| Crystal | Symmetry | Case | lab value | Theory | Remark | Result |
|---|---|---|---|---|---|---|
| ordered AgIn0.5Ga0.5TeSe | C2 | - | - | DFT-r2SCAN | - | magnetic moment per atom 0.00 μ_B/atom |
| Rh3Te2 | Cmcm | - | - | DFT-r2SCAN | - | compression modulus 162 GPa |
| Ag2BeSnSe4 | I-42m | - | - | DFT-HSE06 | - | minimum vertical separation between the two lowest conduction bands near the CBM (HSE06, up to 5 eV) 1.73 eV |
| Ca5Si2N6 | C2/m | - | - | Boltzmann equation in r2SCAN | - | Wigner coherence term as a fraction of the total lattice thermal conductivity at 300 K (r2SCAN, Boltzmann transport) 33.57 %; lattice thermal conductivity anisotropy ratio κ_max/κ_min at 300 K (BTE, r2SCAN) 1.46; r2SCAN BTE phonon thermal conductivity κ_ph in the direction of poorest heat conduction at 300 K 1.63 W/m·K; mean phonon Γ/ω (r2SCAN, 300 K) 3.5 %; direction-averaged lattice contribution to the thermal conductivity at 300 K from Boltzmann transport theory at the r2SCAN level 1.93 W/m·K |
| LaTiNbO6 | P3 | - | - | r2SCAN, harmonic | - | r2SCAN frequency of the lowest optical mode at Γ (negative values denote imaginary frequencies) 105 1/cm; r2SCAN maximum zone-center phonon frequency without the nonanalytic correction 748 1/cm; ω_min at cell-doubling q-points (r2SCAN, negative if imaginary) 10 1/cm; r2SCAN most negative phonon frequency (0 if no imaginary modes) 0 1/cm; maximum phonon energy ħω_max (r²SCAN) 773 1/cm; average phonon frequency (r2SCAN) 354 1/cm |
| calcium manganite | Pnma | (101)-oriented surface | - | r2SCAN+U+rVV10 | may be polar | surface energy σ 1.68 J m-2 |
| Ag2FeSnSe4 | I-42m | temperature: 300 | - | Boltzmann equation in PET-OMat, on a structure that the potential relaxed and DFT didn't | without scattering by spins | κ_L along b at 300 K (BTE, MLIP) 1.46 W/m·K; phonon thermal conductivity along the c axis at 300 K from the BTE with an ML potential 1.15 W/m·K |
| CsCdAsO4 | P21/m | (011) surface | - | DFT-r2SCAN | - | surface energy σ 0.31 J m-2 |
| cadmium diarsenide | I4_122 | start: HSE06 | - | G0W0@HSE06 | - | smallest direct quasiparticle gap from G0W0 on top of HSE06 1.50 eV; G0W0 offset of the lowest direct gap above the band gap (HSE06 starting point) 0.53 eV |
| Nb3B4 | Immm | - | - | r2SCAN with the coupling to phonons | - | γ (r2SCAN, with SOC correction if any) 6.09 mJ/(mol K²) |
| rock-salt yttrium nitride | Fm-3m | - | band gap 1.5 eV | DD-r2SCANH with spin-orbit coupling | - | calculated band gap 1.15 eV |
| double perovskite Ba2MgTeO6 | - | - | - | DFT-HSE06 | - | calculated band gap 4.10 eV |
| Hg2CdTe3 | Imm2 | temperature: 300 | - | r2SCAN+rVV10 | without scattering by electrons | highest principal lattice thermal conductivity (LTC) at 300 K from an r2SCAN phonon BTE calculation 0.70 W/m·K; directionally averaged lattice thermal conductivity κ_l at 300 K for a monoisotopic composition (Peierls–Boltzmann equation, r2SCAN) 0.67 W/m·K; lattice thermal conductivity along the a axis at 300 K from the Boltzmann transport equation with r2SCAN 0.70 W/m·K; b-axis lattice thermal conductivity at 300 K from the Boltzmann transport equation with r2SCAN 0.62 W/m·K; κ_ph ∥ c (300 K, BTE, r2SCAN) 0.68 W/m·K |
| ordered SiTe0.5Se0.5 | Pm | - | - | r2SCAN+rVV10 | - | spectral bandwidth of optical hyperbolicity 0.00 eV; CIELAB chroma 3; lightness in CIE L*a*b* colour space 80; red–green coordinate a* -1; b* value 3; solar absorptance of a flat surface 49 % |
| Ti2Cu | I4/mmm | - | - | DFT-r2SCAN | - | phonon-limited resistivity at 300 K along the most conductive direction (r2SCAN, with any spin-orbit correction) 25.78 μΩ-cm; phonon-limited mass resistivity at 300 K 155.6 μΩ cm g/cm³ |
| CaTi(BO3)2 | R-3 | - | - | HSEsol | - | volume per atom 10.2 Å3/atom |
| CdGaPS | P3m1 | - | - | DFT-r2SCAN | - | calculated minimum direct energy gap 1.72 eV |
| thallium tantalum selenide | I-43m | - | - | r2SCAN+rVV10 | - | compression modulus 26 GPa |
| anti-ThCr2Si2-type Er2BiO2 | - | (105)-oriented surface | - | DFT-r2SCAN | - | surface energy σ 1.09 J m-2 |
| La2AlTe | Cmcm | - | - | DFT-r2SCAN | - | modulus of rigidity 29 GPa; Young's modulus of elasticity 75 GPa |
| Hf6C5N | C2/m | - | - | DFT-r2SCAN | - | volume per atom 12.3 Å3/atom |
| CuIn2PSe2 | I-4m2 | - | - | r2SCAN+rVV10 | - | ΔH_f -0.47 eV/atom |
| OsSbS | P2_1/c | - | band gap 1.2 eV (powder, 300 K, handbook value) | DFT-HSE06 | - | calculated minimum direct energy gap 2.06 eV |
| CsCl-type ZrRu | - | (211)-oriented surface | - | DFT-r2SCAN | - | surface energy σ 2.41 J m-2 |